Calculated properties

| Crystal | Symmetry | Case | Method | Remark | Result | experiment |
|---|---|---|---|---|---|---|
| Zn5SSe2Te2 (11-20) surface | R3m | 4.1 Å thick layer | PBE | - | surface formation energy 0.17 J/m2 | - |
| BaAg2TiS4 | I222 | - | r2SCAN | - | conduction-band effective mass 0.72 m_0 | - |
| CdZnAs2S6 | C2 | - | rev-vdW-DF2 | - | conduction-band effective mass 0.22 m_0 | - |
| Ag3PdZn4 | R-3m | - | SevenNet-0 (machine-learned potential) | - | second-order elastic constant C44 14.48 GPa; maximum zone-centre vibrational frequency of the computational cell 185.0 cm⁻¹; formation energy referenced to the R-3m phases of AgZn and PdZn -15.54 meV/atom | - |
| Y3Lu2AlO9 | P31m | - | MACE-MPA-0 (machine-learned potential) | - | V/N 13.1 Å³ per atom | - |
| Zn4SnGeSi2N8 | P1 | - | PET-OMat-S (machine-learned potential) | - | bulk modulus 163 GPa | - |
| MgZnH3F | Cm | - | r2SCANh | - | calculated band gap 3.06 eV | - |
| Ag2GeS3 (100) surface | Cmc21 | 5.8 Å thick layer | LAK | - | electron affinity 3.83 eV | - |
| CdPbSeTe (11-20) surface | P3m1 | 9.2 Å thick layer | optB88-vdW | doubtful: it includes the strain energy of another functional's geometry | surface formation energy 0.25 J/m2 | - |
| MoAl12 (001) surface | Im-3 | 3.8 Å thick layer | PBE | - | density of states within about 0.2 eV of the Fermi energy 0.686 states/eV per atom | - |
| α-TeO2 | - | O_{i}⁰ center, 24-atom supercell, Te-rich conditions | PBE | - | defect formation energy 2.87 eV | - |
| TaGa2Al | - | slab model of the (100) surface, ~8 Å thick, outermost Al replaced by In | PBEsol | - | density of states within about 0.2 eV of the Fermi energy 0.537 states/eV per atom | - |
| CoNiAs2 | Pnnm | (001) surface, 9.1 Å film | PBEsol | - | WF 5.05 eV | - |
| stishovite (SiO2) | - | (100)-oriented surface, 10.5 Å thick layer | LAK | - | calculated lowest direct band-gap energy E_dir 5.496 eV | bulk SiO2 (P42/mnm): optical gap 8.75 eV (single crystal, 290 K, optical absorption threshold) |
| Mg4ZnS5 | C2/m | (100) surface, 5.3 Å film | r2SCAN | - | VBM depth below vacuum 5.26 eV | - |
| MnBi2Te4 | R-3m | - | PBE+D3(BJ) | not the ground state | V/N 30.5 Å³ per atom | volume 31.69 Å³/atom (diffraction) |